Simulation summary

crystal, symmetry, case, functional, volume [Å³ per atom], measured
cubic BaTiO3, Pm-3m, -, PBEsol, 13, volume 12.87 Å³/atom (diffraction)
rhombohedral PtAuIn₄, R3̄m, "(0001) biaxial strain, ε = +1.5%", PBEsol, 23, -
orthorhombic HfSi₃O₈, C222, -, r2SCAN, 10, -
hexagonal KSrCO₃F, P6̄m2, -0.75% strain applied along the [0001] axis, PBEsol, 16, "unstrained KSrCO3F (P-6m2): volume 16.07 Å³/atom (293 K, diffraction)"
rhombohedral Pb₄SnSe₄Te, R3m, "(0001) biaxial strain, ε = -1.5%", GFN1-xTB (tight binding), 26, -
Hf2TiSiO8, I-4m2, -, PBE, 12, -
trigonal Rh₃Si₂, P3̄m1, -, PBEsol, 14, -
orthorhombic In₂AlP₂As, Imm2, -, r2SCAN, 25, -
orthorhombic Ru₂CoCu, Pmmm, "(001) biaxial strain, ε = +1.5%", MACE-MPA-0 (machine-learned potential), 13, -
monoclinic Ir₂PtNiGe₄, Pm, -, SevenNet-0 (machine-learned potential), 16, -
tetragonal TiAgAl₂, P4/mmm, under 3 GPa, PBE, 16, -
trigonal HfSSe, P3m1, P3m1 atomic arrangement with 25% mixed pairs, PBE+D3(BJ), 23, -
rhombohedral Mg₆ZnS₇, R3̄m, -, MACE-MPA-0 (machine-learned potential), 18, -
monoclinic Ti₂NbVO₈, Cm, "(001) biaxial strain, ε = +2%", PBEsol, 13, -
rhombohedral AlInGa₂O₆, R3, -, MACE-MPA-0 (machine-learned potential), 10, -
rhombohedral InGaO₃, R3̄, -0.5% strain applied along the [11̄00] axis, PBEsol, 11, unstrained InGaO3 (P63/mmc): volume 11.42 Å³/atom (diffraction)
monoclinic Cd₄SeTe₃, Cm, "(100) biaxial strain, ε = +2.4%", r2SCAN, 35, -
KNaCl2, P-3m1, +1.5% biaxial strain in the (0001) plane, LDA, 24, -
orthorhombic ZrVMo₂Si₄, Pmm2, -, optB88-vdW, 16, -
trigonal Al₃NPSb, P3m1, -, TPSS, 19, -
TaNbO4, Cmmm, -, MACE-MPA-0 (machine-learned potential), 12, -
In5P4As, I-4m2, -, SevenNet-0 (machine-learned potential), 27, -
Nb3Cr3Ga2, Pmm2, -, PET-OMat-S (machine-learned potential), 15, -
monoclinic InB₅N₃Sb₃, C2, -, PET-MAD-S 1.6+D3(BJ) (machine-learned potential), 19, -